Calculations on CuPt-type InGaAs$_{2}$ (+1% equibiaxial strain in (0001)) with PBE yield a volume of 27 Å³ per atom.
With PET-MAD-S 1.6 (machine-learned potential), we obtain for Mo$_{2}$NbCN$_{2}$ in Pm (-2.4% equibiaxial strain in (001)) a volume of 11 Å³ per atom.
With rigid-ion Morse (force field), we obtain for beta-CuAlO$_{2}$ (remark: doubtful: it relaxed to a cell whose proportions differ from the given one's by over 8%) a volume of 9 Å³ per atom. In the lab, CuAlO2 (R-3m) shows a volume of 10.04 Å³/atom (diffraction).
Calculations on CsCl-type AuZn (at 4 GPa) with r2SCAN yield a volume of 15 Å³ per atom. Measurements on AuZn (Pm-3m) at ambient pressure find a volume of 16.23 Å³/atom (diffraction).
Calculations on gallium aluminum arsenide (GaAlAs$_{2}$) in P1 (ordered variant in Cm) with SevenNet-l3i5+D3(BJ) (machine-learned potential) yield a volume of 23 Å³ per atom.
With PET-OMat-S (machine-learned potential), we obtain for Hf3TiO8 in C222 a volume of 14 Å³ per atom.
With LDA, we obtain for Cs2PbCdBr6 in Pmm2 a volume of 35 Å³ per atom.
Calculations on cubic BaSnO$_{3}$ with r²SCAN+rVV10 yield a volume of 14 Å³ per atom. In experiments on BaSnO3 (Pm-3m), the volume is 13.87 Å³/atom (diffraction).
With PET-MAD-S 1.6 (machine-learned potential), we obtain for GeSi$_{3}$O$_{8}$ in C2/m (uniaxial [001] strain of +1%) a volume of 8 Å³ per atom.
With GFN1-xTB (tight binding), we obtain for Ge$_{3}$Si in P-3m1 a volume of 24 Å³ per atom.
Calculations on Mg6AuAg in P4/mmm (P4/mmm order with 67% unlike pairs) with PBEsol yield a volume of 19 Å³ per atom.
With PBE, we obtain for SnGe$_{5}$N$_{8}$ in R-3m (uniaxial [1-100] strain of -1%) a volume of 11 Å³ per atom.
With PBEsol, we obtain for Hf3C2N in C2/m (+2.25% biaxial strain in the (010) plane) a volume of 12 Å³ per atom.
With SevenNet-0 (machine-learned potential), we obtain for cobalt platinum nickel silicide (CoPtNi$_{2}$Si$_{4}$) in P2$_{1}$/m a volume of 13 Å³ per atom.
Calculations on Mo$_{4}$SSe$_{7}$ in Cm (at 3 GPa) with PBE+D3(BJ) yield a volume of 19 Å³ per atom.
With SevenNet-0 (machine-learned potential), we obtain for normal spinel MgAl$_{2}$O$_{4}$ a volume of 10 Å³ per atom. In experiments on it, the volume is 9.87 Å³/atom (diffraction).